Formula	Symmetry	System	Theory	Remark	Result	observed
ordered In$_{0.75}$Ga$_{0.25}$P	I-43m, no. 217	-	DFT-LDA	-	DOS within ~0.2 eV of E$_F$ 0.366 states/eV per atom	-
Ge2 Nb3 Si2 Zr1	Pmm2, no. 25	-	DFT (PBEsol)	-	average volume per atom 16.5 A^3/atom	-
ordered Mg$_{0.25}$Cd$_{0.5}$Zn$_{0.25}$Se	P3m1, no. 156	-	PET-OMat-S+D3(BJ) (machine-learned potential)	-	average volume per atom 26.4 A^3/atom	-
BaTiO3	R-3	-	DFT (PBE)	without LO-TO splitting	highest Γ-point phonon frequency 662 cm-1	BaTiO3 (P4mm): highest zone-centre phonon 515 cm⁻¹ (single crystal, Raman)
sodium lanthanum titanate (NaLaTi$_2$O$_6$)	P4/mmm, no. 123	-	DFT (PBEsol)	doubtful	electron band mass 0.60 m0	-
ordered GaTe$_{0.25}$Se$_{0.5}$S$_{0.25}$	P3m1, no. 156	-	PBE+D3(BJ)	-	B$_0$ 31 GPa	-
tin disulfide (SnS$_2$)	I-42d, no. 122	(001) in-plane biaxial strain of -1.2%	DFT (PBE)	-	static dielectric constant κ 9.0	unstrained SnS2 (P-3m1): static permittivity 6.2 (along c)
Ge1 Hf2 O8 Zr1	Pm, no. 6	-	SevenNet-l3i5 (machine-learned potential)	-	average volume per atom 11.7 A^3/atom	-